Calculated properties

β-LiRhO$_{2}$; r²SCAN; cell volume per atom 9.5 Å³ per atom
orthorhombic sodium azide in Immm, no. 71; HSE; cell volume per atom 16.4 Å³ per atom
HgIn in R-3m; r²SCAN; cell volume per atom 25.8 Å³ per atom; vs lab value: volume = 24.12 Å³/atom (diffraction)
hexagonal BaTl$_{2}$ in P6$_{3}$/mmc, no. 194; r2SCAN+rVV10; cell volume per atom 33.6 Å³ per atom
TlPSe2S in P42/mnm; r2SCAN+rVV10; cell volume per atom 28.1 Å³ per atom
orthorhombic PbDyBiS$_{4}$ in Pnma, no. 62; r²SCAN; cell volume per atom 25.5 Å³ per atom
orthorhombic CuHfTaS$_{5}$ in Cmc2$_{1}$, no. 36; r2SCAN+rVV10; cell volume per atom 21.2 Å³ per atom
cubic tetrachlorostannane in P$\bar{4}$3m, no. 215; r2SCAN+rVV10; cell volume per atom 29.6 Å³ per atom
rhombohedral Th$_{2}$Sn$_{2}$N$_{2}$S$_{3}$ in R$\bar{3}$m, no. 166; HSE; cell volume per atom 21.6 Å³ per atom
tetragonal La$_{9}$Zn in P4/mmm, no. 123; r²SCAN; cell volume per atom 34.9 Å³ per atom
karrooite (MgTi2O5) in Cmcm; r²SCAN; cell volume per atom 11.3 Å³ per atom; vs lab value: volume = 11.37 Å³/atom (diffraction)
trigonal In$_{3}$AsTe$_{2}$Br$_{2}$ in P3m1, no. 156; r2SCAN+rVV10; cell volume per atom 34.5 Å³ per atom
rhombohedral GaGeCl$_{3}$ in R$\bar{3}$, no. 148; optB86b-vdW; cell volume per atom 27.7 Å³ per atom
tetragonal Ba$_{5}$Nb$_{8}$O$_{18}$ in P4/mmm, no. 123; r²SCAN; cell volume per atom 13.6 Å³ per atom
rhombohedral Rb$_{3}$YF$_{6}$ in R$\bar{3}$, no. 148; r²SCAN; cell volume per atom 21.2 Å³ per atom; vs lab value: Rb3YF6 (I4/mmm): volume = 20.16 Å³/atom (diffraction)
cubic CaAl in Pm$\bar{3}$m, no. 221; r²SCAN; cell volume per atom 25.6 Å³ per atom
hexagonal Rb$_{3}$Ba$_{3}$SbAs$_{2}$ in P$\bar{6}$2m, no. 189; r2SCAN+rVV10; cell volume per atom 39.9 Å³ per atom
PdSbTe in P213; r2SCAN+rVV10; cell volume per atom 23.7 Å³ per atom; vs lab value: volume = 23.27 Å³/atom (diffraction)
orthorhombic Al$_{2}$TeS$_{2}$ in Cmc2$_{1}$, no. 36; r2SCAN+rVV10; cell volume per atom 25.3 Å³ per atom
tetragonal Ac$_{2}$RhTl$_{4}$In$_{4}$ in P4/mmm, no. 123; r²SCAN; cell volume per atom 27.6 Å³ per atom
BaAgPb in P-6m2; r²SCAN; cell volume per atom 32.5 Å³ per atom
monoclinic Y$_{4}$CdCl$_{12}$ in C2/m, no. 12; r2SCAN+rVV10; cell volume per atom 25.0 Å³ per atom
trigonal ZnBe$_{2}$N$_{2}$ in P$\bar{3}$m1, no. 164; r²SCAN; cell volume per atom 7.7 Å³ per atom
rhombohedral trilithium hexafluorogallate in R3, no. 146; r²SCAN; cell volume per atom 9.6 Å³ per atom; vs lab value: Li3GaF6 (C2/c): volume = 10.22 Å³/atom (293 K, diffraction)
monoclinic SrSnSe$_{2}$ in C2/c, no. 15; r2SCAN+rVV10; cell volume per atom 29.7 Å³ per atom
orthorhombic K$_{2}$Na(BF$_{4}$)$_{3}$ in P2$_{1}$2$_{1}$2$_{1}$, no. 19; r2SCAN+rVV10; cell volume per atom 14.9 Å³ per atom
Rb2MnCrBr6 in I4/m, no. 87; r2SCAN+U+rVV10; cell volume per atom 29.8 Å³ per atom
monoclinic RbKGe$_{2}$Cl$_{6}$ in P2$_{1}$/m, no. 11; r2SCAN+rVV10; cell volume per atom 28.6 Å³ per atom
tetragonal La$_{4}$RuPb$_{2}$ in I$\bar{4}$2d, no. 122; r²SCAN; cell volume per atom 31.9 Å³ per atom
cubic LiAg$_{2}$Al in Fm$\bar{3}$m, no. 225; r²SCAN; cell volume per atom 15.5 Å³ per atom; vs lab value: volume = 15.74 Å³/atom (diffraction)
cubic SrCd in Pm$\bar{3}$m, no. 221; r²SCAN; cell volume per atom 33.0 Å³ per atom; vs lab value: volume = 32.07 Å³/atom (diffraction)
orthorhombic Ta$_{2}$MoH$_{2}$ in Imm2, no. 44; r²SCAN; cell volume per atom 11.3 Å³ per atom